First-principles data

Within DFT-PBE, Mn2TiSnO6 (R3) (on the lattice of Mn2ZrSnO6) is found to have a theoretical energy band gap of 0.83 eV.
Within PET-MAD-S 1.6 (machine-learned potential), HfGeN2 (P4/mmm, No. 123) is found to have an enthalpy of formation of -0.64 eV/atom.
rock-salt ScN (Fm-3m, No. 225) (lattice fixed to that of HfN) was studied in DFT-PBE (remark: without LO-TO splitting), where its highest-frequency Γ mode without LO–TO splitting equals 262 1/cm. As measured, ScN (Fm-3m) has a highest zone-centre phonon of 340.7 cm⁻¹ (film, spectroscopic ellipsometry).
Sc2AlGaO6 (Cm) was studied in DFT-PBEsol, where its density ρ equals 4.306 g/cm3, its mean distance to the closest neighbouring atom equals 1.921 Å, its unit-cell edge length a equals 11.75 Å, its b equals 3.051 Å, its c-axis lattice parameter equals 6.354 Å and its conventional unit-cell parameter β equals 106.8 deg.
CaHCl (P4/nmm, No. 129) was studied in DFT-PBE (remark: doubtful), where its c-axis lattice parameter equals 7.774 Å. Experimentally, CaHCl (P4/nmm) has a = 3.843, c = 6.847 Å (PbFCl type).
CdSnSb2 (I-42d) was studied in PET-OMAD-S (machine-learned potential), where its stiffness matrix element C44 equals 27.68 GPa, its ν_VRH equals 0.296, its longitudinal wave speed cL in a polycrystal equals 3.562 km/s, its transverse sound velocity vt of the polycrystalline aggregate equals 1.919 km/s and its Debye characteristic temperature from elastic data equals 196.4 K.
Within r²SCAN+rVV10, Y3TaO7 (C2221, No. 20) is found to have a direction-averaged hole mass mh (harmonic mean) of 1.888 m_0.
Within RPBE, Tc2N (P63/mmc, No. 194) (remark: doubtful: it includes the strain energy of another functional's geometry) is found to have an enthalpy of formation of -0.14 eV/atom.
Within DFT-PBE, Mo3CoBC2 (Cmcm, No. 63) is found to have a magnetic moment of 0.00 μ_B/atom.
MgSn3O4 (P4mm, No. 99) was studied in HSE06@PBE, where its theoretical energy band gap equals 1.88 eV.
Al4As3Sb (Cm, No. 8) (+4.5% equibiaxial strain in (010)) was studied in DFT-PBEsol, where its maximum first-shell bond length around arsenic equals 2.593 Å and its perpendicular strain ε⊥ along the (010) normal equals -2.306 %.
Within DFT-PBEsol, CdMnPI (Cm, No. 8) is found to have a unit-cell edge length a of 6.626 Å, a b of 3.945 Å, a c-axis lattice parameter of 7.955 Å, a density ρ of 5.696 g/cm3, a mean distance to the closest neighbouring atom of 2.494 Å and a conventional unit-cell parameter β of 114.2 deg.
Within rev-vdW-DF2, GaBN2 (Pmm2, No. 25) is found to have a volume per atom of 11.4 A^3/atom.
Within DFT (LDA), Hf2ZrTiN4 (Cm) is found to have a D(E) averaged from about 0.2 eV below to about 0.2 eV above EF of 0.355 states/eV per atom.
Ni3AgIn2 (I4mm, No. 107) was studied in DFT-PBEsol, where its theoretical energy band gap equals 0.00 eV.
Ti3PtSi4 (Pm) was studied in DFT-PBE, where its enthalpy of formation equals -0.59 eV/atom.
Within DFT (LDA), RhCo2Ni (Pmm2) (+2.4% uniaxial strain along [010]) is found to have a theoretical energy band gap of 0.00 eV.
B2AsSb (R3m, No. 160) (+1% axial strain in the [0001] direction) was studied in DFT-PBE, where its volume per atom equals 16.5 A^3/atom.
Within DFT (LDA), Tl3Mg (P63/mmc) (+3% uniaxial strain along [11-20], other dimensions held) is found to have a strain energy Es of 1.519 meV/atom and an axial stress under uniaxial loading (tensile positive) of 1.248 GPa.
Within MACE-MPA-0 (machine-learned potential), ScInAl2O6 (R32) (R32 order with 100% unlike pairs) is found to have a VRH shear modulus G of 91.76 GPa, an E_VRH of 237.1 GPa, a highest Γ-point phonon frequency of the simulation cell of 678.8 1/cm, a ΔE relative to the R3 configuration of 2.726 meV/atom, a ν_VRH of 0.292 and a longitudinal wave speed cL in a polycrystal of 8.014 km/s.
Within rev-vdW-DF2, PbGeO2 (P4mm, No. 99) is found to have a volume per atom of 16.5 A^3/atom.
ScInGeSiO7 (P1) was studied in DFT (LDA), where its enthalpy of formation equals -2.69 eV/atom.
Sc2AlN3 (I-4m2, No. 119) was studied in DFT (LDA), where its electron effective mass equals 0.63 m_0.
Sr2NiMoO6 (Fm-3m) was studied in HSEsol, where its highest spin moment of any atom equals 1.703 Bohr magnetons. Experimentally, Sr2NiMoO6 (I4/m) has an ordered moment of 1.88 μB (for Ni, at 20 K, by neutron diffraction, on a powder).
Ti2CN (R-3m, No. 166) ((0001) plane strained biaxially by +3%, remaining dimensions unchanged) was studied in DFT-PBEsol, where its D(E) averaged from about 0.2 eV below to about 0.2 eV above EF equals 0.339 states/eV per atom, its average vF equals 5.760 10⁵ m/s, its strain energy Es equals 34.46 meV/atom and its mean in-plane stress σ∥ (positive = tensile) equals 18.32 GPa.
Within DFT-PBE, Au3NbSe4 (P-43m, No. 215) (remark: doubtful) is found to have a static εr of 9.1.
Within DFT-PBEsol, Zn2GaSi (Fm-3m, No. 225) (under 8 GPa pressure) is found to have a volume per atom of 14.6 A^3/atom.
Within PET-OMat-S (machine-learned potential), Ni4GeSi3 (R3, No. 146) (-3% equibiaxial strain in (0001)) is found to have a volume per atom of 11.7 A^3/atom.
Cd3Se3O10 (P21, No. 4) (-1.5% equibiaxial strain in (010)) was studied in DFT-PBE, where its theoretical lowest direct band-gap energy E_dir equals 3.248 eV. Measurements on unstrained Cd3Se3O10 (P21) find a band gap of 4.39 eV (298 K, UV-vis diffuse reflectance).
Zn3In2Si3N8 (Pm, No. 6) (-0.5% axial strain in the [100] direction) was studied in PET-OMAD-S (machine-learned potential), where its volume per atom equals 11.5 A^3/atom.
Within DFT-PBE, TiNb3Ru4 (P4/mmm, No. 123) (-1.2% equibiaxial strain in (001)) is found to have a unit-cell edge length a of 6.285 Å, a c-axis lattice parameter of 3.134 Å, a density ρ of 9.803 g/cm3, a mean distance to the closest neighbouring atom of 2.684 Å, a minimum distance from Nb to its nearest neighbors of 2.720 Å and a maximum first-shell bond length around niobium of 3.143 Å.
Pt5Ni3Ge2Si6 (Pm, No. 6) (+2.4% axial strain in the [100] direction) was studied in DFT-PBE, where its D(E) averaged from about 0.4 eV below to about 0.4 eV above EF equals 0.278 states/eV per atom, its strain energy Es equals 3.341 meV/atom and its axial stress under uniaxial loading (tensile positive) equals 3.247 GPa.